DFT results

Calculations on Zn$_3$S$_2$Se (space group No. 156) (-1.5% biaxial strain in the (0001) plane) with PET-MAD-S 1.6 (machine-learned potential) yield a volume of 20.2 A^3/atom.
With DFT-PBEsol, we obtain for beta-dimagnesium silicate (-1% uniaxial strain along [001]) a volume of 9.6 A^3/atom. Experiment gives unstrained Mg2SiO4 (Imma) a volume of 9.61 Å³/atom (diffraction).